DFT results

[LDA] Li2SrTe2 in #164: theoretical smallest direct gap = 2.726 eV
[HSE06] ordered CdS0.25Se0.25Te0.5 in #38: hole mass (harmonic mean over directions) = 0.257 m_e
[HSE06] Pd2Pt in #164, +1% biaxial strain parallel to (0001) (remark: without LO-TO splitting): highest zone-center phonon frequency = 198 cm⁻¹
[SCAN+rVV10] 1T-hafnium diselenide, under uniaxial strain of +0.5% in the [0001] direction: theoretical smallest direct gap = 1.725 eV [experimental value: unstrained HfSe2 (1T, P-3m1): smallest direct gap 2.02 eV (reflectivity)]
[rVV10] LaY2F3At6 in Cm (remark: doubtful): mean electron effective mass = 0.82 electron masses
[SevenNet-l3i5 (machine-learned potential)] Cu3VS4 in P-43m: formation energy = -0.48 eV per atom
[PBEsol] ordered Al1.5Ga0.5O3 in #7, under uniaxial strain of +1% in the [010] direction: theoretical smallest direct gap = 4.396 eV [experimental value: Al1.5Ga0.5O3 (alloy, R-3c): band gap 7.88 eV (film, XPS energy-loss onset)]
[PBEsol] InLaNSc2 in #123: volume = 20.5 Å³ per atom